Simulation summary

We ran DFT-HSE06 on Na2ZnGeO4 [Pc] and found that its computed energy band gap is 4.60 eV.
When Li2CoW2O8 [P-1] is calculated with r2SCAN+U, the atomic volume is 10.4 Å³ per atom. Experiment gives Li2CoW2O8 (P-1) a volume of 10.49 Å³/atom (diffraction).
We ran DFT-r2SCAN on K4CrO4 [P-1] and found that its atomic volume is 18.3 Å³ per atom.
We ran DFT-r2SCAN on the (02-21) surface of Ir2Al3 [P-3m1] and found that its electron work function is 4.47 eV.